First-principles data

Within r2SCAN meta-GGA, HfPtSi₂ (space group No. 26) is found to have a D(E) averaged from about 0.2 eV below to about 0.2 eV above E_F of 0.441 states/eV per atom.
Cu2AlSn (space group P-6m2) was studied in DFT-LDA (remark: doubtful), where its D(E) averaged from about 0.2 eV below to about 0.2 eV above E_F equals 0.296 states/eV per atom.
Within GGA-PBEsol, Na2YTe2F (space group Cmmm) is found to have a harmonic average of the effective mass of holes over crystal directions of 0.642 mₑ.
Pb₂BiTaO₆ (space group No. 25) (P = 6 GPa) was studied in rev-vdW-DF2, where its electron effective mass equals 0.45 mₑ.
Within HSE06 hybrid DFT, Mo2SeTe3 (space group P3m1) (+1% biaxial strain in the (0001) plane) is found to have a theoretical E_g of 0.92 eV.
Within GGA-PBE, ordered Hf₀.₅Ti₀.₅ (space group No. 8) (remark: doubtful: it includes the strain energy of another functional's geometry) is found to have a ΔE_f of 0.06 eV/atom.
ordered ReS₁.₅Se₀.₅ (space group No. 156) was studied in PBE+D3(BJ) (remark: without LO-TO splitting), where its highest phonon wavenumber at q = 0 (without LO–TO splitting) equals 371 1/cm.
Ag₃Cu₂In (space group No. 187) was studied in GGA-PBE (remark: doubtful), where its D(E) averaged from about 0.2 eV below to about 0.2 eV above E_F equals 0.251 states/eV per atom.
Within TPSS, BiTaO₄ (space group No. 141) is found to have a theoretical smallest direct gap of 3.472 eV. In the lab, BiTaO4 (P-1) shows a band gap of 3.06 eV (powder, UV-vis diffuse reflectance).
Within GGA-PBE, CaCd₂ (space group No. 139) (remark: without LO-TO splitting) is found to have a highest phonon wavenumber at q = 0 (without LO–TO splitting) of 151 1/cm.
Within GGA-PBEsol, WC-type VC ((0001) in-plane biaxial strain of +2%) is found to have a D(E) averaged from about 0.2 eV below to about 0.2 eV above E_F of 0.849 states/eV per atom, a mean carrier speed at the Fermi energy of 2.520 10⁵ m/s, a spin polarization around the Fermi energy of -6.47 %, a largest local magnetic moment (spin contribution) of 0.523 μB, an E(ε) − E(0) of 11.45 meV per atom and a mean in-plane stress σ_∥ (positive = tensile) of 10.22 GPa.
Within PBE0@PBE, Ba₃ZrSn₂O₉ (space group No. 164) is found to have a theoretical E_g of 5.34 eV.
ordered Sc₀.₅In₀.₅N (space group No. 25) ((001) in-plane biaxial strain of +1.5%) was studied in SCAN (remark: doubtful), where its harmonic average of the effective mass of holes over crystal directions equals 0.691 mₑ.
Si₃C (space group No. 115) was studied in GGA-PBEsol, where its D(E) averaged from about 0.2 eV below to about 0.2 eV above E_F equals 0.155 states/eV per atom and its mean carrier speed at the Fermi energy equals 4.147 10⁵ m/s.
A sheet of GeSSe (+2.4% uniaxial strain in its plane, at right angles to a shortest lattice vector) was studied in r2SCAN meta-GGA, where its E(ε) − E(0) equals 4.514 meV per atom and its 2D uniaxial stress σ (positive in tension) equals 1.865 N/m.
Sn₂Si₆C₇Ge (space group No. 156) ((0001) in-plane biaxial strain of +0.8%) was studied in GFN1-xTB (tight binding), where its D(E) averaged from about 0.4 eV below to about 0.4 eV above E_F equals 0.046 states/eV per atom, its E(ε) − E(0) equals 1.900 meV per atom and its mean in-plane stress σ_∥ (positive = tensile) equals 2.829 GPa.
Within GGA-PBE, Fe₂CoCu (space group No. 10) ((001) in-plane biaxial strain of +3.6%) is found to have a theoretical E_g of 0.00 eV.
Within PET-OMAD-S (machine-learned potential), AgSe3 (space group P4/mmm) is found to have an elastic stiffness c44 of 1.22 GPa and a Poisson's ratio ν_H in the Hill approximation of 0.391.
Within GGA-PBEsol, ordered Ba₀.₅Ca₀.₅CrO₃ (space group No. 123) ((001) in-plane biaxial strain of -2%) (remark: not the ground state) is found to have a lattice parameter along the a axis of 3.752 Å, a length of lattice vector c of 7.745 Å, a volumetric mass density of 5.748 g/cm³, a mean nearest-neighbour distance of 2.041 Å, a minimum distance from Ca to its nearest neighbors of 2.624 Å and a distance from calcium to the furthest atom in its first coordination sphere of 2.653 Å.
GeTiO4 (space group I41md) (on the lattice of GeSiO4) was studied in GGA-PBEsol, where its theoretical smallest direct gap equals 1.555 eV.
ScCu₃Se₃ (space group No. 148) (P = 15 GPa) was studied in r2SCAN meta-GGA, where its lattice parameter along the a axis equals 6.474 Å, its length of lattice vector c equals 18.42 Å, its volumetric mass density equals 7.039 g/cm³, its mean nearest-neighbour distance equals 2.384 Å, its minimum distance from Se to its nearest neighbors equals 2.342 Å and its distance from selenium to the furthest atom in its first coordination sphere equals 2.632 Å. Experimentally, ScCu3Se3 (trigonal, P-3) at ambient pressure has a density of 6.5 g/cm³ (X-ray).
Within SevenNet-l3i5 (machine-learned potential), TiVO4 (space group P-421m) (-1.5% uniaxial strain along [110]) is found to have an E(ε) − E(0) of 2.503 meV per atom and a uniaxial stress σ (positive in tension) of -5.227 GPa.
ordered ScIn₀.₅Ga₀.₅O₃ (space group No. 146) was studied in HSEsol, where its theoretical smallest direct gap equals 5.461 eV.
Within DFT-LDA, ordered Hf₀.₅Ti₀.₅O₂ (space group No. 26) is found to have a lattice parameter along the a axis of 3.810 Å, a b lattice parameter of 9.252 Å, a length of lattice vector c of 6.075 Å, a volumetric mass density of 4.503 g/cm³ and a mean nearest-neighbour distance of 1.879 Å. Measurements on Hf0.5Ti0.5O2 (Pbcn) find a density of 7.21 g/cm³.
Within r2SCAN meta-GGA, ordered W₀.₂₅Mo₀.₇₅Si₂ (space group No. 12) ((001) in-plane biaxial strain of -1.6%) is found to have a distance from silicon to the furthest atom in its first coordination sphere of 2.624 Å and a lattice strain Δd/d_0 of the (001) planes of 0.729 %.
Al6P5N (space group P31m) (+2.4% biaxial strain in the (0001) plane) was studied in GGA-PBEsol, where its theoretical E_g equals 1.41 eV.
Within GFN1-xTB (tight binding), W₃AgS₃ (space group No. 176) (remark: without LO-TO splitting) is found to have a highest phonon wavenumber at q = 0 (without LO–TO splitting) of 350 1/cm.
Within GGA-PBEsol, CdAs₂O₆ (space group No. 162) is found to have a Voigt–Reuss–Hill shear modulus of 64.32 GPa, a Young's modulus (Voigt–Reuss–Hill average) of 168.1 GPa, an elastic stiffness c11 of 325.0 GPa, an elastic stiffness c12 of 143.3 GPa and an elastic stiffness c13 of 75.36 GPa.
Within GGA-PBE, BaS (space group No. 194) (B4-type starting model) is found to have a volumetric mass density of 3.488 g/cm³, a mean nearest-neighbour distance of 3.114 Å, a lattice parameter along the a axis of 5.394 Å, a length of lattice vector c of 6.401 Å and a smallest separation between any barium atom and another atom of 3.114 Å. Experiment gives BaS (Fm-3m) a density of 4.25 g/cm³ (given as specific gravity).
WSnO₄ (space group No. 123) (+2.4% (110) biaxial strain, out-of-plane dimension fixed) was studied in GGA-PBE (remark: doubtful), where its E(ε) − E(0) equals 19.10 meV per atom.
A sheet of VS2 (+0.75% uniaxial strain along a shortest lattice vector) was studied in GGA-PBE, where its E_vac − E_CBM equals 5.81 eV.
BaPbBr6 (space group R-3m) was studied in GGA-PBEsol, where its lowest optical phonon frequency at Γ (imaginary shown as negative) equals -26.96 1/cm.